Calculated properties

1. ordered Mg0.5Cd0.5Se (P3m1): DFT (LDA) V/N 26.2 Å³/atom
2. zinc-blende InP (F-43m): DFT (r2SCAN) V/N 25.7 Å³/atom [lab value: volume 25.03 Å³/atom (diffraction)]
3. β-lithium nitride: PBE+D4 V/N 8.5 Å³/atom [lab value: Li3N (P6/mmm): volume 11.36 Å³/atom (diffraction)]
4. β-tin (I41/amd): DFT (LDA) V/N 26.0 Å³/atom [lab value: volume 27.06 Å³/atom (298 K, diffraction)]
5. SrAl4 (I4/mmm): WC V/N 21.9 Å³/atom
6. B2AsSb (R3m), at 4 GPa: PET-OMat-S (machine-learned potential) V/N 15.7 Å³/atom
7. Ag2Ga3 (P-3m1): DFT-PBE V/N 19.6 Å³/atom
8. half-Heusler ScNiSb, at 5 GPa: PET-OMat-S (machine-learned potential) V/N 18.2 Å³/atom
9. FeSeS (Pmn21): DFT-PBEsol V/N 14.4 Å³/atom
10. ordered Ga0.5Al0.5P (P3m1): DFT (r2SCAN) V/N 20.6 Å³/atom
11. delafossite copper scandium oxide (R-3m): PET-OMAD-S (machine-learned potential) V/N 12.6 Å³/atom [lab value: volume 12.75 Å³/atom (diffraction)]
12. RuZr3N4 (I4/mmm): DFT-PBE V/N 11.7 Å³/atom